DFT results

[r2SCAN] zinc-blende GaSb [F-43m]: shear modulus (isotropic average) = 34.8 GPa, Young's modulus of a randomly oriented polycrystal = 85.7 GPa, orientation-averaged Poisson's ratio = 0.233, single-crystal elastic constant C11 = 86.4 GPa, single-crystal elastic constant C12 = 37.0 GPa, single-crystal elastic constant C13 = 37.0 GPa [measured: shear modulus 35.4 GPa (zincblende, isotropic polycrystal average), Young's modulus 88 GPa (zincblende, isotropic polycrystal average), Poisson's ratio 0.3 (sphalerite), C11 88.5 GPa (cubic, 298 K), C12 40.27 GPa]
[PBE0] hexagonal Al2Be3O18Si6 [P6/mcc, hexagonal]: shear modulus (isotropic average) = 78.9 GPa, Young's modulus of a randomly oriented polycrystal = 207 GPa, orientation-averaged Poisson's ratio = 0.315, single-crystal elastic constant C11 = 313 GPa, single-crystal elastic constant C12 = 134 GPa, single-crystal elastic constant C13 = 124 GPa [measured: shear modulus 78.76 GPa (beryl, single crystal, 298 K, sample of density 2.724 g/cm3, Hill average from single-crystal elastic constants, ultrasonic pulse), Poisson's ratio 0.309 (beryl, single crystal, 298 K, sample of density 2.698 g/cm3, Hill average from single-crystal elastic constants, ultrasonic pulse), C11 297.1 GPa (beryl, single crystal, 298 K, sea-green natural crystal), C12 128.9 GPa (hexagonal, single crystal, 298 K), C13 114.5 GPa (beryl, single crystal, 298 K)]
[PBE+D3] B2 CuZn: shear modulus (isotropic average) = 38.9 GPa, Young's modulus of a randomly oriented polycrystal = 106 GPa, orientation-averaged Poisson's ratio = 0.369, single-crystal elastic constant C11 = 144 GPa, single-crystal elastic constant C12 = 132 GPa, single-crystal elastic constant C13 = 132 GPa [measured: shear modulus 36.9 GPa (298 K, Hill average of single-crystal elastic constants, ultrasonic), Poisson's ratio 0.356 (298 K, adiabatic, Hill average of single-crystal elastic constants, ultrasonic), C11 129.1 GPa (single crystal), C12 109.7 GPa (bcc, single crystal, ordered); CuZn (bcc): Young's modulus 98.067 GPa (polycrystal)]
[revPBE] zinc-blende CdSe: shear modulus (isotropic average) = 14.9 GPa, Young's modulus of a randomly oriented polycrystal = 39.9 GPa, orientation-averaged Poisson's ratio = 0.335, single-crystal elastic constant C11 = 52.2 GPa, single-crystal elastic constant C12 = 34.5 GPa, single-crystal elastic constant C13 = 34.5 GPa [measured: CdSe (F-43m): Young's modulus 53 GPa (film, on GaSb (211)B substrate, nanoindentation); CdSe (P63mc): shear modulus 15 GPa (polycrystal, 298 K), Poisson's ratio 0.37]
[rVV10] AlB2-type TaB2 [P6/mmm]: shear modulus (isotropic average) = 191 GPa, Young's modulus of a randomly oriented polycrystal = 474 GPa, orientation-averaged Poisson's ratio = 0.238, single-crystal elastic constant C11 = 588 GPa, single-crystal elastic constant C12 = 141 GPa, single-crystal elastic constant C13 = 210 GPa [measured: shear modulus 228 GPa (powder), Young's modulus 550 GPa]
[r2SCAN+D4] cubic Nb [Im-3m, cubic]: shear modulus (isotropic average) = 24.5 GPa, Young's modulus of a randomly oriented polycrystal = 70.2 GPa, orientation-averaged Poisson's ratio = 0.434, single-crystal elastic constant C11 = 256 GPa, single-crystal elastic constant C12 = 139 GPa, single-crystal elastic constant C13 = 139 GPa [measured: shear modulus 37.2 GPa (293 K, isotropic aggregate), Young's modulus 104 GPa (bcc, polycrystal, 298 K, commercial purity), Poisson's ratio 0.397 (bcc), C11 246 GPa (single crystal, 300 K), C12 134 GPa]
[BLYP] AlB2-type B2Hf [P6/mmm, hexagonal]: shear modulus (isotropic average) = 214 GPa, Young's modulus of a randomly oriented polycrystal = 491 GPa, orientation-averaged Poisson's ratio = 0.148, single-crystal elastic constant C11 = 547 GPa, single-crystal elastic constant C12 = 72.5 GPa, single-crystal elastic constant C13 = 115 GPa [measured: shear modulus 223 GPa (ceramic), Young's modulus 480 GPa (hexagonal), Poisson's ratio 0.12 (polycrystal)]
[optB88-vdW] B1 BaSe: shear modulus (isotropic average) = 22.5 GPa, Young's modulus of a randomly oriented polycrystal = 56.7 GPa, orientation-averaged Poisson's ratio = 0.260, single-crystal elastic constant C11 = 92.0 GPa, single-crystal elastic constant C12 = 13.0 GPa, single-crystal elastic constant C13 = 13.0 GPa
[optB86b-vdW] Mn3Sn [P63/mmc]: shear modulus (isotropic average) = 55.3 GPa, Young's modulus of a randomly oriented polycrystal = 144 GPa, orientation-averaged Poisson's ratio = 0.305, single-crystal elastic constant C11 = 226 GPa, single-crystal elastic constant C12 = 89.7 GPa, single-crystal elastic constant C13 = 59.3 GPa [measured: C13 18.1 GPa (hexagonal kagome, antiferromagnetic, single crystal, 300 K, resonant ultrasound spectroscopy)]
[rVV10] rock-salt PbSe [Fm-3m, cubic]: shear modulus (isotropic average) = 27.3 GPa, Young's modulus of a randomly oriented polycrystal = 69.0 GPa, orientation-averaged Poisson's ratio = 0.265, single-crystal elastic constant C11 = 121 GPa, single-crystal elastic constant C12 = 12.7 GPa, single-crystal elastic constant C13 = 12.7 GPa [measured: shear modulus 25.4 GPa, Young's modulus 65.2 GPa (rock salt, ultrasonic sound velocity), Poisson's ratio 0.28, C11 124 GPa (cubic), C12 19.8 GPa (rock salt, 195.8 K)]
[optB88-vdW] rock-salt AgCl [Fm-3m]: shear modulus (isotropic average) = 8.23 GPa, Young's modulus of a randomly oriented polycrystal = 23.4 GPa, orientation-averaged Poisson's ratio = 0.420, single-crystal elastic constant C11 = 68.7 GPa, single-crystal elastic constant C12 = 39.0 GPa, single-crystal elastic constant C13 = 39.0 GPa [measured: shear modulus 7.1 GPa, Young's modulus 20 GPa, Poisson's ratio 0.413 (rock salt, 300 K, Hill average of single-crystal constants, ultrasonic pulse), C11 59.85 GPa (NaCl type, single crystal, 300 K, adiabatic), C12 36.2 GPa (NaCl type, single crystal, 298 K)]
[HSE06+D3] monoclinic CsH2O4P [P21/m, monoclinic]: shear modulus (isotropic average) = 11.5 GPa, Young's modulus of a randomly oriented polycrystal = 30.1 GPa, orientation-averaged Poisson's ratio = 0.305, single-crystal elastic constant C11 = 90.9 GPa, single-crystal elastic constant C12 = 13.8 GPa, single-crystal elastic constant C13 = 10.4 GPa